Calculated properties

Crystal, Symmetry, Case, Functional, Remark, Result, observed
monoclinic Na2MgGeO4, P2/m, -, r2SCAN+U, -, ρ_calc 4.21 g/cc, -
tetragonal strontium germanide (SrGe3), I4/mmm, -, the RPA on formation and cohesion (on r2SCAN's orbitals), -, RPA cohesive energy 3.52 eV/atom; energy of formation from the elements within the RPA -0.24 eV/atom, -
Ag2MgGeO4, Pc, -, r²SCAN, -, average volume per atom 13.8 Å³/atom, -
tetragonal copper gallium aluminum sulfide (Cu2GaAlS4), I-4, -, r²SCAN, -, calculated VBM–CBM gap 1.68 eV, -
chalcopyrite ZnGeP2, I-42d, -, AFQMC on the volume (against r2SCAN), -, auxiliary-field quantum Monte Carlo correction to the volume 0.2 %, -
Gd2Sn2O7, Fd-3m, -, HSE, -, calculated direct band gap 4.53 eV, band gap = 4.9 eV (experimental value quoted from Pei et al.)
GdNi7O12, Im-3, (100) surface, r²SCAN, -, surface energy 1.60 J/m^2, -
(001)-oriented tetragonal Na3PS4 surface, P-421c, -, r2SCAN+rVV10, -, surface energy 0.44 J/m^2, -
CoCr2O4 spinel, -, -, r²SCAN, -, average volume per atom 10.3 Å³/atom, volume = 10.34 Å³/atom (diffraction)
Ca3CoRhO6, R-3c, (11-20) surface, r²SCAN, -, electron work function 3.17 eV, -
GaVO4, P2/c, -, HSE, -, calculated direct band gap 2.82 eV, -
trirutile Ta2VO6, -, -, r²SCAN, -, ρ_calc 8.14 g/cc; decomposition energy (negative if stable) -47 meV atom⁻¹; atomization energy per atom 7.12 eV/atom, -
orthorhombic Ge3C6O6N2H14, P21212, -, HSE06+D3, -, calculated VBM–CBM gap 5.55 eV, -
orthorhombic barium aluminum hydride (BaAlH5), Pna21, -, HSE, -, calculated direct band gap 3.80 eV, -
La3As2S, Immm, -, the RPA on formation and cohesion (on r2SCAN's orbitals), from grey As, energy of formation from the elements within the RPA -1.91 eV/atom, -
zinc blende AlP, -, -, diffusion Monte Carlo on cohesion (with LDA's fixed nodes), -, diffusion Monte Carlo cohesive energy 4.20 eV/atom, cohesive energy = 4.2 eV per atom (zincblende)
orthorhombic titanium gallium oxide (Ti3GaO), Cmcm, (130) facet, r²SCAN, -, electron work function 3.96 eV, -
orthorhombic Hg2ZnTeSe2, Cmc21, -, r2SCAN+rVV10, -, calculated VBM–CBM gap 0.19 eV, -
A15 V3Ni, -, -, r2SCAN+rVV10, -, rigidity modulus 107 GPa; elastic modulus 275 GPa, -
tetragonal intermetallic SrPd2Pb2, P4/nmm, -, r²SCAN, -, net spin moment 0.00 μ_B/atom, -
TmPd2Sn, Fm-3m, -, r2SCAN+rVV10, -, average volume per atom 18.4 Å³/atom, volume = 19.14 Å³/atom (diffraction)
hexagonal sodium osmium oxide (Na2OsO4), P-62m, -, r²SCAN, -, r2SCAN electronic dielectric constant 4.75, -
Zr3Se4, Cmmm, (201) surface, r²SCAN, -, electron work function 3.68 eV, -
triclinic Ni(N2H5)2(SO4)2, P-1, -, r2SCAN+rVV10, -, rigidity modulus 21 GPa; elastic modulus 55 GPa, -